DFT results

BiMg2ScO6 (R3)
functional: DFT-r2SCAN
cell volume per atom: 11.5 Å3/atom

Ti3Au4Sn4 (I-42m)
functional: DFT-r2SCAN
cell volume per atom: 22.5 Å3/atom

orthorhombic CuCeCaSe3 (Cmcm)
functional: r2SCAN+rVV10
cell volume per atom: 24.4 Å3/atom

AlTi2Te4 (C2/m)
functional: DFT-r2SCAN
cell volume per atom: 25.5 Å3/atom

SrGeN2 (Pbca)
functional: DFT-r2SCAN
cell volume per atom: 14.4 Å3/atom

cubic PuUK2O6 (Fm-3m)
functional: r2SCAN+U
cell volume per atom: 16.0 Å3/atom

monoclinic VEuCsS4 (P21/m)
functional: r2SCAN+rVV10
cell volume per atom: 27.7 Å3/atom

orthorhombic neodymium gallate
functional: DFT-r2SCAN
cell volume per atom: 11.6 Å3/atom
expt.: volume = 11.44 Å³/atom (diffraction)